{"compound": "Co4GaGe3", "space_group": "R3", "method": "r²SCAN", "D(E) averaged from about 0.2 eV below to about 0.2 eV above EF [states/eV per atom]": 0.287, "electron spin polarization in an energy window around EF [%]": 18.72, "highest spin magnetic moment among all atomic sites [μ_B]": 0.874}
{"compound": "Li₄MgGeO₄", "space_group": "C2/m", "system": "at 7.5 GPa", "method": "GGA-PBEsol", "unit cell dimension a [Å]": 11.18, "length of lattice vector b [Å]": 2.900, "unit-cell edge length c [Å]": 5.494, "mass density [g/cm3]": 3.634, "nearest-neighbor distance averaged over all atoms [Å]": 1.934, "shortest bond length from Li to its first coordination sphere [Å]": 1.879}
{"compound": "Ti₃SiO₈", "space_group": "Cmmm", "method": "revPBE", "remark": "doubtful: it includes the strain energy of another functional's geometry", "formation energy from the elements [eV/atom]": -2.9}
{"compound": "In₂Al₃P₂As₃", "space_group": "R3m", "method": "r²SCAN", "average electron effective mass [m_e]": 0.36}
{"compound": "Sn4PbGe3", "space_group": "P3m1", "method": "GFN1-xTB (tight binding)", "bulk modulus B [GPa]": 61}
{"compound": "SiO2", "space_group": "P6422", "observed": "SiO2 (amorphous): electron mass = 0.5 m_e (film, tunnelling effective mass, thermally grown thin oxide, Fowler-Nordheim tunnelling)", "method": "GGA-PBEsol", "average electron effective mass [m_e]": 0.52}
{"compound": "HS", "space_group": "P4₁2₁2", "method": "r2SCAN+D3(BJ)", "mass density [g/cm3]": 1.735, "nearest-neighbor distance averaged over all atoms [Å]": 1.354, "unit cell dimension a [Å]": 4.310, "unit-cell edge length c [Å]": 13.63, "average distance from the S site to its first coordination shell [Å]": 1.354}
{"compound": "CdMnTe₂", "space_group": "I4̄2d", "method": "GGA-PBE", "remark": "not the ground state", "mass density [g/cm3]": 5.168, "nearest-neighbor distance averaged over all atoms [Å]": 2.774, "unit cell dimension a [Å]": 6.471, "unit-cell edge length c [Å]": 12.97, "min. NN distance for Cd [Å]": 2.869}
{"compound": "HfTe₂ (hafnium ditelluride)", "space_group": "P3̄m1", "method": "DFT-LDA", "D(E) averaged from about 0.2 eV below to about 0.2 eV above EF [states/eV per atom]": 0.309, "average vF [10⁵ m/s]": 5.225}
{"compound": "ilmenite CdSnO3", "space_group": "R-3", "system": "+3% biaxial strain in the (11-20) plane", "observed": "unstrained CdSnO3 (R-3): a = 5.453, c = 14.96 Å; unstrained CdSnO3 (perovskite type, Pnma): density = 7.615 g/cm³ (X-ray cell volume)", "method": "GGA-PBEsol", "unit-cell edge length c [Å]": 15.44, "mass density [g/cm3]": 6.876, "nearest-neighbor distance averaged over all atoms [Å]": 2.103, "shortest bond length from Cd to its first coordination sphere [Å]": 2.232, "maximum first-shell bond length around cadmium [Å]": 2.554, "εzz (z normal to the (112̄0) plane) [%]": -2.701}
{"compound": "NbSnS₄", "space_group": "P2/m", "system": "ε_[010] = -1.5%, uniaxial", "method": "optB88-vdW", "D(E) averaged from about 0.2 eV below to about 0.2 eV above EF [states/eV per atom]": 0.422}
{"compound": "CuAu-ordered Ga₂PAs", "space_group": "P4̄m2", "system": "+0.5% isotropic strain within the (001) plane", "method": "GGA-PBE", "remark": "without LO-TO splitting", "highest phonon wavenumber at q = 0 (without LO–TO splitting) [cm-1]": 329}
{"compound": "ScInN2", "space_group": "R-3m", "method": "WC", "theoretical bandgap energy [eV]": 1.8}
{"compound": "PbSnHf2O6", "space_group": "P4/mmm", "method": "GGA-PBE", "theoretical lowest direct band-gap energy E_dir [eV]": 2.057}
{"compound": "WMoS₂Se₂", "space_group": "Cm", "system": "-1.5% isotropic strain within the (100) plane", "method": "PET-OMAD-S+D3(BJ) (machine-learned potential)", "strain energy Es [meV per atom]": 6.893, "average in-plane stress (tensile positive) [GPa]": -4.315}
{"compound": "CrIn2O4", "space_group": "Fd-3m", "method": "r²SCAN", "remark": "not the ground state", "highest spin magnetic moment among all atomic sites [μ_B]": 3.576}